{"compound": "monoclinic nickel scandium oxide NiScO₃", "space_group": "#14", "method": "r2SCAN", "formation energy [eV per atom]": -2.45}
{"compound": "tetragonal rubidium lead iodide RbPb₂I₅(001)", "space_group": "#140", "system": "against: water", "method": "band alignment in G0W0 (on r2SCAN's bands)", "remark": "about 1.4 eV more on a face of like energy", "ionisation energy by G0W0 [eV]": 6.25, "electron affinity by G0W0 [eV]": 2.94, "margin for making oxygen at pH 7 by G0W0 [eV]": 1.00}
{"compound": "orthorhombic Th₄Ba₂LiRbCO₃F₁₂", "space_group": "#67", "method": "r2SCAN+rVV10", "shear modulus [GPa]": 50, "Young's modulus [GPa]": 129}
{"compound": "tetragonal MgLaPO", "space_group": "#129", "system": "Li atom occupying a Mg lattice site", "method": "the study of a defect (r2SCAN, against HSE06's band edges, with one trapped carrier's self-interaction removed)", "defect's formation energy in mid-gap, under the growth that favours it [eV]": -0.43}
{"compound": "Sr8ON4", "space_group": "F-43m", "method": "r2SCAN+rVV10", "density [g/cm³]": 3.97, "energy above competing phases [meV/atom]": 62, "cohesive energy [eV/atom]": 3.91}
{"compound": "orthorhombic Mo-Ga compound MoGa₂(001)", "space_group": "#70", "system": "slab: large", "method": "r2SCAN", "adsorption energy of H2O by r2SCAN [eV]": -0.56, "adsorption energy of NH3 by r2SCAN [eV]": -0.91, "adsorption energy of H2O less that of NH3 by r2SCAN [eV]": 0.34}
{"compound": "monoclinic sodium bismuth oxide Na₆Bi₂O", "space_group": "#12", "method": "r2SCAN+rVV10", "volume [Å³ per atom]": 24.6}
{"compound": "trigonal Hf₆C₂N₅", "space_group": "#164", "method": "r2SCAN", "density [g/cm³]": 12.56, "energy above competing phases [meV/atom]": 245, "cohesive energy [eV/atom]": 7.43, "states at Fermi level [per eV per atom]": 0.24}
{"compound": "PbHf2O5", "space_group": "P21/c", "method": "r2SCAN", "density [g/cm³]": 9.69, "energy above competing phases [meV/atom]": 33, "cohesive energy [eV/atom]": 6.85}
{"compound": "rocksalt strontium telluride", "method": "HSE06", "calculated band gap [eV]": 2.49, "experiment": "smallest direct gap 3.6 eV (optical spectroscopy)"}
{"compound": "triclinic AlIn₁₄Sb₃As₁₂", "space_group": "#1", "method": "HSE06", "calculated band gap with spin-orbit coupling [eV]": 0.30, "density [g/cm³]": 5.49, "energy above competing phases [meV/atom]": 15}
{"compound": "monoclinic ordered CuGaTe₀.₅Se₁.₅", "space_group": "#5", "method": "HSE06", "calculated least direct gap [eV]": 1.30, "calculated band gap with spin-orbit coupling [eV]": 1.19}
{"compound": "CoRh2", "space_group": "Immm", "method": "r2SCAN", "net magnetic moment [μB per atom]": 1.29}
{"compound": "monoclinic ordered In₂Se₂.₅S₀.₅(110)", "space_group": "#12", "method": "r2SCAN", "surface energy [J/m²]": 0.16}
{"compound": "VBe2C2", "space_group": "P-3m1", "method": "r2SCAN", "largest atomic moment [μB]": 0.52, "magnetisation [T]": 0.00, "size of the spin polarisation at Fermi level [%]": 0.00, "lead of parallel spins over the best other order [meV per magnetic atom]": -6}
{"compound": "rhombohedral WScNiLiO₆", "space_group": "#146", "method": "HSE06", "largest atomic moment [μB]": 1.69, "magnetisation [T]": 0.00, "lead of parallel spins over the best other order [meV per magnetic atom]": -4}
{"compound": "tetragonal ruthenium gallium germanide Ru₂Ga₂Ge", "space_group": "#107", "method": "r2SCAN", "formation energy [eV per atom]": -0.31}
{"compound": "cubic Na₃B₃C₂₀", "space_group": "#223", "method": "r2SCAN", "formation energy [eV per atom]": 0.26}
{"compound": "tetragonal Si₄P₂S₅", "space_group": "#132", "method": "r2SCAN", "volume [Å³ per atom]": 38.6}
{"compound": "rhombohedral Bi₁₆Cu₄Ni₁₄Mg₅Li₆(0001)", "space_group": "#166", "method": "RPBE", "adsorption energy of whole H2 in RPBE [eV]": -0.06}
{"compound": "tetragonal thallium titanium oxide Tl₄TiO₄", "space_group": "#82", "method": "r2SCAN", "net magnetic moment [μB per atom]": 0.00}
{"compound": "monoclinic TlSbO₂", "space_group": "#15", "method": "HSE06", "calculated band gap [eV]": 2.15}
{"compound": "triclinic ordered Hf₀.₇₅Ti₀.₂₅O₂", "space_group": "#2", "method": "r2SCAN", "bulk modulus [GPa]": 191}
{"compound": "tetragonal In₃AuAs₂Te₂", "space_group": "#115", "system": "face: (0 0 1)", "method": "r2SCAN", "share of the equilibrium shape on its main form of face [%]": 90, "elongation of the equilibrium shape": 1, "share of the equilibrium shape on {001} [%]": 90}
{"compound": "monazite-type lanthanum arsenate", "method": "r2SCAN", "net magnetic moment [μB per atom]": 0.00}
{"compound": "tetragonal In₃Li₃GeTe₄Se₄", "space_group": "#81", "system": "vacancy on the Se sublattice", "method": "the study of a defect in DD-RSH-CAM (with r2SCAN+rVV10's lattice and size correction)", "defect's donor level by DD-RSH-CAM, below the conduction-band bottom [eV]": 2.30, "defect's acceptor level by DD-RSH-CAM, above the valence-band top [eV]": 2.29, "distance of the anion vacancy's deepest level from a band edge, by DD-RSH-CAM [eV]": 0.89}
{"compound": "CuBeP", "space_group": "F-43m", "method": "HSEsol", "volume [Å³ per atom]": 12.5}
{"compound": "monoclinic magnesium aluminum tin nitride MgAl₃SnN₅(101)", "space_group": "#4", "method": "r2SCAN", "remark": "may be polar", "surface energy [J/m²]": 2.04}
{"compound": "trigonal platinum silver gold boride Pt₁₃Ag₂Au₃B₂", "space_group": "#157", "method": "r2SCAN", "formation energy [eV per atom]": -0.09}
{"compound": "monoclinic magnesium titanium vanadium oxide Mg₁₂TiV₅O₁₈", "space_group": "#12", "method": "r2SCAN+U", "remark": "the magnetic order is undecided", "net magnetic moment [μB per atom]": 0.03}
{"compound": "monoclinic FeK₆Sb₅S₁₂", "space_group": "#5", "method": "r2SCAN+rVV10", "formation energy [eV per atom]": -0.86}
{"compound": "Pm2Zr2O7", "space_group": "Fd-3m", "system": "(111) surface", "method": "r2SCAN", "remark": "may be polar", "surface energy [J/m²]": 1.65}